Computed values

Experiment gives unstrained VNi2 (Immm) a volume of 11.57 Å³/atom (diffraction). MEAM (force field) gives Pt2Mo-type VNi2 (-0.75% biaxial strain in the (010) plane) (remark: doubtful: it relaxed to a cell whose proportions differ from the given one's by over 8%) an atomic volume of 12.0 Å3/atom.
r2SCAN+D3(BJ) gives K2Hg3Ge2S8 in C2 an enthalpy of formation of -0.71 eV atom⁻¹.
DFT-PBE gives Fe2CoPt in P2/m, #10 an enthalpy of formation of -0.04 eV atom⁻¹.
DFT (LDA) gives a sheet of GeSb2Se4 (remark: doubtful) an IP of 5.75 eV.
DFT-r2SCAN gives Ag3CuSn2 in Immm a unit-cell parameter a of 4.171 Å, a cell length b of 4.268 Å, a lattice parameter c of 13.18 Å, a D_calc of 8.839 g/cm^3 and a mean nearest-neighbor separation of 2.805 Å.
DFT-PBEsol gives RuCo2NiSi8 in P2/m, #10 an atomic volume of 13.2 Å3/atom.
DFT-PBEsol predicts that GaAlNAs in P3m1, #156 (on the lattice of GaAlNP) has a mean density of states in a window of roughly ±0.2 eV centred on EF of 0.136 states/eV per atom.
DFT-PBE gives Ga7AlP3As5 in Cm (+1.5% uniaxial strain along [001]) a unit-cell parameter a of 26.17 Å, a cell length b of 3.985 Å, a lattice parameter c of 7.024 Å, a D_calc of 4.475 g/cm^3, a mean nearest-neighbor separation of 2.429 Å and a minimum distance from As to its nearest neighbors of 2.466 Å.